trigonal GaAlNP [P3m1], +1.5% [0001] uniaxial strain / SCAN+rVV10 / calculated band gap: 0.0 eV
orthorhombic GaBNAs [Pmc2₁], cell parameters taken from GaBNP / HSE06 hybrid DFT / calculated band gap: 0.8 eV
hexagonal fluorine [P6₃/m], under 4 GPa / HSE06+D3 (remark: doubtful: two programs disagree under rVV10) / calculated band gap: 6.5 eV
monoclinic CsKH₂S₂ [Pm] / HISS / calculated band gap: 4.6 eV
tetragonal Ga₂AlN₃ [I-4m2], +0.8% [110] uniaxial strain / HSE06 hybrid DFT / calculated band gap: 3.7 eV [measured: Ga2AlN3 (alloy, P63mc): band gap = 4.09 eV (film, photoluminescence peak)]
tetragonal HfTiSi [P4/nmm] / HISS / calculated band gap: 0.0 eV
tetragonal Ge₂Si [I-4m2] / MVS / calculated band gap: 0.9 eV
tetragonal Fe₃Cu [I4/mmm] / r2SCAN+rVV10 / calculated band gap: 0.0 eV
L12 NbRu₃, +2% [001] uniaxial strain / HISS / calculated band gap: 0.0 eV [measured: unstrained NbRu3 (phase not stated): band gap = 0 eV (a metal, no gap)]
orthorhombic Rb₄AuBr₃ [Cmmm] / optB86b-vdW / calculated band gap: 3.4 eV
monoclinic Pd₃PtPb₄ [Pm] / HSE12s+SOC / calculated band gap: 0.0 eV
La2Pd2PBiO2 [P4mm] / OFR2 / calculated band gap: 0.0 eV
1T-tin(IV) selenide [P-3m1] / HLE17 / calculated band gap: 0.9 eV [measured: band gap = 1.0 eV (1T layered hexagonal (trigonal), optical absorption)]
Ba2MgS3 [P-3m1] / HSE06 hybrid DFT / calculated band gap: 2.9 eV
Cs2AgCl7 [I4/mmm] / evGW@r2SCAN / calculated band gap: 3.1 eV
alpha-nitrogen [Pa-3], under 3 GPa / r2SCAN+D3(BJ) / calculated band gap: 7.4 eV [measured: N2 (Pa-3): optical gap = 8.5 eV (film, 6 K, VUV absorption)]
rhombohedral zinc thioaluminate [R-3m] / DD-r2SCANH / calculated band gap: 3.1 eV [measured: ZnAl2S4 (Fd-3m): band gap = 3.5 eV (single crystal, 300 K, optical absorption edge)]
Ba4Si2SeS7 [P1] / r2SCAN meta-GGA / calculated band gap: 3.3 eV
tetragonal WMoVCrC₂ [P4mm], cell parameters taken from NbMoVCrC₂ / HSEsol / calculated band gap: 0.0 eV
triclinic InAu₂AsS₄ [P1], under 6 GPa / HISS / calculated band gap: 1.2 eV
trigonal AlSbSiSe [P3m1] / r2SCAN+D3(BJ) (remark: doubtful: two programs disagree under rev-vdW-DF2) / calculated band gap: 1.2 eV
NiAs-type beryllium sulphide / DFT-LDA / calculated band gap: 1.4 eV [measured: BeS (F-43m): band gap = 5.5 eV]
trigonal CsKHgF₆ [P3m1], cell parameters taken from CsRbHgF₆ / HSE06 hybrid DFT / calculated band gap: 0.0 eV
orthorhombic gallium niobate [Pnc2] / HSE06 hybrid DFT / calculated band gap: 4.7 eV